Calculated properties

MoSi2-type OsAl2, (110) in-plane biaxial strain of -1% | DFT-LDA | V/N 13 Å³ per atom
ScAuO2 (P63/mmc) | PET-OMat-S (machine-learned potential) | V/N 14 Å³ per atom
wurtzite InN (P63mc, #186) | DFT (PBEsol) | V/N 15 Å³ per atom; vs measured: volume = 15.39 Å³/atom (diffraction)
GaAlN2 (P4/mmm) | PET-OMat-S (machine-learned potential) | V/N 9 Å³ per atom
face-centered cubic Au, (110) in-plane biaxial strain of +3% | DFT (PBEsol) | V/N 17 Å³ per atom; vs measured: unstrained Au (Fm-3m): volume = 16.88 Å³/atom (293 K, diffraction)
δ-TiH2, (001) in-plane biaxial strain of -3% | r2SCAN meta-GGA | V/N 7 Å³ per atom; vs measured: unstrained TiH2 (Fm-3m): volume = 7.25 Å³/atom (diffraction)
AlBN2 (P3m1, #156), (10-10) in-plane biaxial strain of -1.2% | AM05 | V/N 8 Å³ per atom
HfTaNbN3 (I4mm, #107) | r2SCAN meta-GGA | V/N 11 Å³ per atom
rhombohedral Al4C3, at p = 20 GPa | DFT (PBEsol) | V/N 10 Å³ per atom; vs measured: Al4C3 (R-3m) at ambient pressure: volume = 11.42 Å³/atom (diffraction)
L12 MgAg3 (Pm-3m), -1.6% biaxial strain in the (001) plane | PET-OMat-S (machine-learned potential) | V/N 18 Å³ per atom; vs measured: unstrained MgAg3 (Pm-3m): volume = 17.34 Å³/atom (diffraction)
Cs2TeI6 (Fm-3m), at 2 GPa | r2SCAN meta-GGA | V/N 41 Å³ per atom
tetragonal YC2 (I4/mmm), -1% uniaxial strain along [001] | r2SCAN meta-GGA | V/N 14 Å³ per atom; vs measured: unstrained YC2 (I4/mmm): volume = 13.95 Å³/atom (diffraction)
zinc-blende CdTe (F-43m), -0.5% biaxial strain in the (110) plane | DFT (PBEsol) | V/N 34 Å³ per atom; vs measured: unstrained CdTe (F-43m): volume = 34.01 Å³/atom (diffraction)
CaMg2As2 (P-3m1) | r2SCAN+D3(BJ) | V/N 23 Å³ per atom; vs measured: volume = 23.26 Å³/atom (diffraction)
B2 TaMo | optB88-vdW | V/N 17 Å³ per atom
W (Im-3m, #229) | PW91 | V/N 16 Å³ per atom; vs measured: volume = 15.85 Å³/atom (diffraction)
B1 RbCl | DFT (PBEsol) | V/N 35 Å³ per atom; vs measured: volume = 35.60 Å³/atom (diffraction)
IrPt (P4/mmm, #123) | DFT (PBEsol) | V/N 15 Å³ per atom
zinc-blende AlAs, +0.75% uniaxial strain parallel to [111] | PET-MAD-S 1.6 (machine-learned potential) | V/N 23 Å³ per atom; vs measured: unstrained AlAs (F-43m): volume = 22.67 Å³/atom (diffraction)
cubic BaF2 | DFT (PBEsol) | V/N 20 Å³ per atom; vs measured: volume = 19.86 Å³/atom (diffraction)
CuAu-ordered Ga2PAs (P-4m2, #115) | r2SCAN meta-GGA | V/N 22 Å³ per atom
rock-salt MgSe (Fm-3m), -1.5% uniaxial strain along [110] | RPBE+D3+SOC | V/N 20 Å³ per atom
α-MoB2 (P6/mmm, #191) | DFT (PBE) | V/N 9 Å³ per atom; vs measured: volume = 8.14 Å³/atom (diffraction)
HfPd2Li (Fm-3m) | DFT (PBEsol) | V/N 16 Å³ per atom